Simulation summary

We ran DFT-r2SCAN on a Bi_Sn center in Ca₂SnO₄ in Imma, #74 (1 in 4) (remark: doubtful: the moment doesn't fit the electron count, so bands are partly filled on this k-mesh) and found that its net spin moment of the cell is 0.889 μB and its largest spin moment on one atom is 0.151 μB. When a neutral Ge_Cu center in SrCuGe in P6₃/mmc, #194 (24-atom cell, from the pure elements) is calculated with DFT-r2SCAN, the defect formation energy is -1.16 eV. When BaAg₂SiSe₂Te₂ in Fmm2, #42 is calculated with DFT-r2SCAN, the lattice constant a is 10.14 Å, the lattice constant b is 10.72 Å and the lattice constant c is 8.627 Å. We ran HLE16 on CaH₂PbO₂Br₂ in Cm, #8 (remark: doubtful) and found that its mean electron mass is 0.82 m_e. When BaAgPdZn₂ in F222, #22 is calculated with HISS, the density of states within about 0.4 eV of the Fermi level is 0.373 states/eV per atom. When a (100) film of Mg2Zn2Al (about 13 Å thick (on the ordered crystal's own axes), with Pb for the outermost Mg) is calculated with DFT-PBEsol, the theoretical band gap is 0.00 eV. When the (100) surface of SrRhSn in P4/nmm (9.0 Å film) is calculated with DFT-r2SCAN, the surface energy is 0.71 J/m2. When AlGa2B3N6 in P31m is calculated with DFT (LDA), the hole mass (harmonic mean over directions) is 0.796 m_e. When a P_Se center in ordered MoSe₀.₅Te₁.₅ in P2/m, #10 (1 in 4) is calculated with DFT (LDA) (remark: doubtful: it includes the strain energy of another functional's geometry), the substitution energy is 0.99 eV. When a (100) slab of FePdP in P4/nmm, #129 (5.4 Å film) is calculated with DFT-PBEsol, the work function is 4.87 eV. We ran PET-MAD-S 1.6+D3(BJ) (machine-learned potential) on Ta₃VS₁₀ in Pm, #6 and found that its energy of formation is -0.85 eV/atom. We ran optPBE-vdW on CuInSe₂ in P4̄m2, #115 and found that its reflectance at 589 nm is 27.75 %, its refractive index at 589 nm is 2.804, its extinction coefficient at 589 nm is 1.027, its refractive index at 193 nm is 1.831 and its extinction coefficient at 193 nm is 2.058. As measured, CuInSe2 (chalcopyrite, I-42d) has a refractive index of 2.7 (at 1400 nm, 300 K). When Cd substituting for In (site 2 of 2) in In3Ga2AlAs6 in P2 (1 in 6) is calculated with PET-OMAD-S (machine-learned potential), the substitution energy is 0.61 eV. We ran MACE-MPA-0 (machine-learned potential) on TaCo₂ in Cmcm, #63 and found that its volume is 12.8 Å³/atom. When TaCo2 (Fd-3m) is measured, the volume is 12.59 Å³/atom (diffraction). We ran DFT-HSE06 on a Mn substitutional on Y in Y2C3N6 in C2/m, no. 12 (sublattice concentration 1/6) (remark: doubtful: it includes the strain energy of another functional's geometry) and found that its substitution energy is 6.09 eV. We ran SG4 on the (100) surface of MgHg4STe4 in I-4m2 (4.5 Å film) and found that its ionization energy is 5.12 eV.